DFT results

Within r²SCAN+D3(BJ), V substituting for Hf in HfZr2S4Se2 (space group P3m1) (1 in 4) is found to have a lattice constant a of 3.675 Å, a lattice constant c of 17.86 Å, a mean distance from the doped site to its 6 nearest neighbours of 2.515 Å and a change in volume per atom of -1.488 %.
Within HISS, the (110) surface of Ta2CN (space group Cmc21) (12.4 Å film) is found to have a density of states within about 0.2 eV of the Fermi level of 0.319 states/eV per atom.
Within r2SCAN, a neutral Mg-site vacancy in MgY₂HfO₆ (space group R3, No. 146) (supercell size: 40 atoms) is found to have a net spin moment of the cell of 2 μB and a largest spin moment on one atom of 0.542 μB.
A sheet of CuSe2Cl (space group P21/c) (3 layers) was studied in r²SCAN+D3(BJ)-ATM, where its hole mass (harmonic mean over directions) equals 0.879 m_e.
A neutral Li-site vacancy (site 2 of 2) in Li₂MgIrO₄ (space group P2/m, No. 10) (supercell size: 32 atoms) was studied in r2SCAN, where its mean outward shift of the defect site's first shell of neighbours equals 0.057 Å and its largest shift of a host atom equals 0.112 Å.
Within HSE06, a neutral Sc vacancy (site 3 of 3) in Sc5PS4 (space group Immm) (30-atom cell) is found to have a density of states within about 0.4 eV of the Fermi level of 0.344 states/eV per atom.
Within PET-OMat-S (machine-learned potential), Hf3ZrCo4Zn4 (space group Cm) is found to have a bulk modulus of 141 GPa.
Within LDA, ordered Ta₀.₅Nb₀.₅S₂ (space group Pm, No. 6) (remark: doubtful: it includes the strain energy of another functional's geometry) is found to have an energy of mixing from TaS2 and NbS2 in the R3m structure of -0.844 meV/atom.
Within vdW-DF, the (110) surface of BaSr3Zn2 (space group P4mm) (8.3 Å film) is found to have a work function of 1.17 eV.
A neutral Li interstitial defect in Ca₅MgS₆ (space group C2/m, No. 12) (supercell size: 36 atoms) was studied in HSE06, where its theoretical widest gap near the Fermi level equals 3.504 eV and its theoretical gap between filled and empty levels equals 0.000 eV.
Within PBEsol, an Ag-for-Ru substitution in Ti₂Ru (space group P4/mmm, No. 123) (substituted fraction x = 1/8) is found to have a density of states within about 0.4 eV of the Fermi level of 0.899 states/eV per atom.
Within EAM (force field), MgNi₃ (space group P4̄m2, No. 115) is found to have an elastic constant C44 of 49.25 GPa and a Poisson's ratio (Hill average) of 0.354.
As measured, Ga7Te10 (R32) has a formation enthalpy of -958 kJ/mol (relying on a tabulated enthalpy of Ga₂Te₃, at 298 K, by the electromotive force method). Within LDA, Ga₇Te₁₀ (space group R32, No. 155) (remark: doubtful: it includes the strain energy of another functional's geometry) is found to have an energy of formation of -0.30 eV/atom.
Zn₂HfSiO₆ (space group R3, No. 146) was studied in PBEsol+U (remark: doubtful: it includes the strain energy of another functional's geometry), where its energy of mixing from ZnHfO3 and ZnSiO3 in the R3c structure equals -10.23 meV/atom.
Within r2SCAN, Ag₂HgSiS₃Se (space group Cm, No. 8) is found to have a theoretical band gap of 0.67 eV.
A Pb-for-As substitution (site 1 of 2) in ordered Ta₀.₅Nb₀.₅As₀.₅P₀.₅ (space group Cc, No. 9) (substituted fraction x = 1/8) was studied in vdW-DF-cx (remark: doubtful: it includes the strain energy of another functional's geometry), where its substitution energy equals 3.22 eV.